DFT results

At the DFT-PBEsol level, BaMg2SbBi (#156) shows a compression modulus of 37 GPa.
According to DFT-r2SCAN, Y2ScInN4 (#123) (under biaxial strain of -1% in the (001) plane) has a unit cell dimension a of 4.720 angstrom, a lattice parameter c of 4.774 angstrom, a mass density of 6.144 g/cm3, a mean nearest-neighbour distance of 2.360 angstrom, a minimum first-shell distance around Y of 2.360 angstrom and a maximum distance from Y to its first-shell neighbors of 2.387 angstrom.
According to DFT-HSE06, Sc2Ru3Sn (#65) has a DOS within ~0.2 eV of EF of 0.397 states/eV per atom, a G_Hill of 87.46 GPa, an E_Hill of 225.3 GPa, a Poisson's ratio (Voigt–Reuss–Hill average) of 0.288, a vL (polycrystal) of 5.782 km s⁻¹ and a transverse acoustic velocity vT in polycrystalline form of 3.155 km s⁻¹.
According to PET-OMAD-S (machine-learned potential), Cd4ZnS5 (#119) has an elastic tensor component C44 of 27.25 GPa, a Poisson's ratio (Voigt–Reuss–Hill average) of 0.361, a vL (polycrystal) of 4.318 km s⁻¹, a transverse acoustic velocity vT in polycrystalline form of 2.014 km s⁻¹ and a Debye temperature from elastic wave velocities of 235.5 K.
According to HSE06+D3(BJ), Ta2Se (P4/nmm) has a cell volume per atom of 17 Å3/atom. As measured, Ta2Se (P4/nmm) has a volume of 18.67 Å³/atom (diffraction).
At the DFT-PBEsol level, Sc3Se2P2 (C2/m) shows a compression modulus of 60 GPa.
At the DFT-HSE06 level, ScPdAg (#63) (cell parameters taken from ScPdZn) shows a calculated VBM–CBM gap of 0.0 eV.
At the r2SCAN+D3(BJ) level, Hf3S3SeTe2 (#157) ([11-20]–[0001] shear strain: +3.38%) shows a frequency of the lowest Γ-point optical mode (negative values denote imaginary frequencies) of 62.10 cm^-1.
At the optB88-vdW level, LiO2 (#71) shows a DOS within ~0.2 eV of EF of 0.400 states/eV per atom.
At the PET-OMat-S (machine-learned potential) level, SrZnP (#12) shows a frequency of the lowest Γ-point optical mode (negative values denote imaginary frequencies) of 91.51 cm^-1.
According to DFT-PBEsol, K2TlInI4 (#10) (remark: without LO-TO splitting) has an ω_max(Γ) of 114 cm^-1.
At the DFT-PBEsol level, IrRhZnSi (#216) shows a frequency of the lowest Γ-point optical mode (negative values denote imaginary frequencies) of 162.5 cm^-1, an electron-phonon interaction constant lambda of 0.414 and an electronic mean free path at room temperature of 14.79 nm.
At the DFT-HSE06 level, Ga2S2Te (Cc) (+3% uniaxial strain along [100], other dimensions held) shows a calculated lowest direct band-gap energy E_dir of 2.648 eV, an elastic strain energy of 3.430 meV atom⁻¹ and an applied uniaxial stress (σ > 0 for tension) of 1.323 GPa.
At the DFT-HSE06 level, rhombohedral BiAlO3 (R3c) (+4.5% shear strain between [1-100] and [11-20]) shows a calculated lowest direct band-gap energy E_dir of 3.906 eV.
At the DFT (LDA) level, Nb2IrPt5 (I4/mmm) shows a DOS within ~0.2 eV of EF of 0.986 states/eV per atom.
According to rVV10, In3Ga5Se5S3 (P3m1) (-0.75% biaxial strain in the (0001) plane) (remark: without LO-TO splitting) has an ω_max(Γ) of 300 cm^-1.